crystal & space group & system & theory & remark & volume per atom [Å³ per atom] & observed \\
\hline
AgAl3Bi2Se2 & P-4m2 & at 2 GPa & LDA & - & 26.2 & - \\
monoclinic ordered RuAs1.5P0.5 & Pm, #6 & - & r2SCAN & - & 16.3 & - \\
Hf4BN3 & Pm-3m & - & r2SCAN & - & 12.0 & - \\
Ge2H12Ga2N2 & P21/c & - & rVV10 & - & 12.3 & - \\
tetragonal La2NiGa10 & I4/mmm, #139 & - & PET-OMAD-S (machine-learned potential) & - & 18.6 & - \\
C7H6Cl4N2O2 & Cc & at 8 GPa & PET-OMat-S+D3(BJ) (machine-learned potential) & - & 10.1 & C7H6Cl4N2O2 (Cc) at ambient pressure: volume = 13.28 Å³/atom (295 K, diffraction) \\
rhombohedral TiInF6 & R-3, #148 & - & LDA & doubtful: it relaxed to a cell whose proportions differ from the given one's by over 8% & 13.0 & - \\
Al5N3As2 & C2 & - & r2SCAN & - & 14.3 & - \\